First-principles data

PBEsol run on hexagonal FeGe, -1.5% biaxial strain parallel to (10-10) (remark: without LO-TO splitting) finished: ω_max(Γ) = 355 1/cm; vs experiment: unstrained FeGe (cubic B20, P213): highest zone-centre phonon 290 cm⁻¹ (single crystal, far-infrared reflectivity)
PBEsol run on HgTe (space group F-43m), -1.5% biaxial strain in the (001) plane (remark: without LO-TO splitting) finished: ω_max(Γ) = 116 1/cm; vs experiment: HgTe (zinc blende, F-43m): highest zone-centre phonon 116 cm⁻¹ (film, 1.5 K, resonant Raman scattering)